DFT results

| formula | symmetry | case | functional | remark | result | lab value |
|---|---|---|---|---|---|---|
| TaTi4CN4 | P3m1 | - | DFT-r2SCAN | - | density of states N(E) averaged over approximately EF ± 0.2 eV 0.332 states/eV per atom; degree of spin polarisation around EF 30.72 %; maximum spin magnetic moment on a single atom 0.591 Bohr magnetons | - |
| In2Al3N5 | R3m | -1% biaxial strain in the (0001) plane | DFT-PBEsol | - | volume 12.2 Å³/atom | - |
| L12 CrPd₃ | - | +6.75% shear strain between [110] and [001] | DFT (LDA) | not the ground state | net spin moment 0.62 μ_B/atom | - |
| Y₃LuCo₄ | Cm | at 7.5 GPa | DFT-PBEsol | without LO-TO splitting | highest phonon wavenumber at q = 0 (without LO–TO splitting) 277 cm-1 | - |
| Ba₄AuGa | P4/mmm | - | DFT-r2SCAN | - | volume 43.5 Å³/atom | - |
| SrRu₂GeAs | I4mm | - | MACE-MPA-0 (machine-learned potential) | - | maximum zone-centre vibrational frequency of the computational cell 249.1 cm-1 | - |
| Tl₂PbI₂Cl₂ | Cm | - | DFT-PBEsol | - | volume 38.1 Å³/atom | - |
| wurtzite CdSe | P6₃mc | -1.5% biaxial strain in the (11-20) plane | DFT-PBEsol | - | volume 27.8 Å³/atom | unstrained CdSe (P63mc): volume = 28.05 Å³/atom (diffraction) |
| In₂Al₃As₅ | R3m | - | PET-OMat-S (machine-learned potential) | - | elastic constant C44 28.65 GPa; ν_VRH 0.266; empirical Vickers hardness estimate 4.862 GPa; polycrystalline longitudinal elastic wave velocity vl 4.788 km/s; vt (polycrystal) 2.705 km/s; elastic Debye temperature θD 302.9 K | - |
| Nb2Ti3Ir | R-3m | - | SCAN+rVV10 | - | ΔHf -0.44 eV per atom | - |
| YAgSSe | R-3m | - | DFT-r2SCAN | - | ΔHf -1.48 eV per atom | - |
| Ba₂VO₄ | I4/mmm | +2% biaxial strain in the (100) plane | DFT-PBEsol | without LO-TO splitting | highest phonon wavenumber at q = 0 (without LO–TO splitting) 489 cm-1 | - |